formula, symmetry, method, atomic volume [Å³ per atom], experiment
Ni2AuZn, P4/mmm, DFT (r2SCAN), 12.8, -
Y2CuAl8, P4/mmm, DFT (r2SCAN), 18.2, -
ordered NiRh₂Ga₀.₅Al₀.₅, P4/mmm, DFT (r2SCAN), 12.9, -
Ag₃Ga₁₁, Cm, DFT (r2SCAN), 19.0, -
Y₅MgAg₄, P4/mmm, DFT (r2SCAN), 24.6, -
NaLaNb2O7, I-4m2, DFT (r2SCAN), 14.7, -
TlInP2S7, C2, r²SCAN+rVV10, 24.3, -
C₁₂H₁₆Fe₂N₄O₂S₂, Cc, r²SCAN+rVV10, 10.8, -
Ca₂Rh₅InB₂, P4/mbm, DFT (r2SCAN), 14.6, -
YbPO₄ (ytterbium(III) phosphate), I4₁/a, DFT (r2SCAN), 10.5, YbPO4 (I41/amd): volume 11.52 Å³/atom (diffraction)
CsRhF₆, R3̄, DFT (r2SCAN), 17.4, -
Mg₃Pt₁₂Sb, P4/mmm, DFT (r2SCAN), 15.5, -
C22H30N4O12Zn3, P-1, r²SCAN+rVV10, 9.3, -
Ca₄CeN₄, C2/m, DFT (r2SCAN), 17.8, -
C14H15Cl2HgN3, P-1, r²SCAN+rVV10, 10.4, -
FrAsH, C2/m, r²SCAN+rVV10, 29.1, -
Y₅Cu₃, P1̄, DFT (r2SCAN), 25.0, -
K₂NaMgBr₅, Cmc2₁, r²SCAN+rVV10, 29.7, -
Ba₂PdCu₂, C2/m, DFT (r2SCAN), 27.8, -
C₂₈H₃₀N₄NiO₈, P1̄, r²SCAN+rVV10, 9.3, -
Ti₄CoGa₃, Pmm2, DFT (r2SCAN), 15.3, -
MgZnSnF₆, P312, DFT (r2SCAN), 13.8, -
MgAu6Zn8, R-3, DFT (r2SCAN), 17.4, -
Co2ZnSi, Fm-3m, DFT (r2SCAN), 10.8, -
Ca₂LuTaO₆, P2₁/c, DFT (r2SCAN), 12.8, -
ScZrCoGe₂, C2/m, DFT (r2SCAN), 16.9, -
U3Hf2ZrN6, C2/m, DFT (r2SCAN), 13.2, -
La₂Mg₄RuPd, Amm2, DFT (r2SCAN), 23.6, -
Ni4Pt5, I4/mmm, DFT (r2SCAN), 13.4, -
SrPdAuGa2, P4/nmm, DFT (r2SCAN), 20.7, -
SrIn2Se4, I422, r²SCAN+rVV10, 28.9, -
Fe₂CrI₈, Cm, r²SCAN+U+rVV10, 37.1, -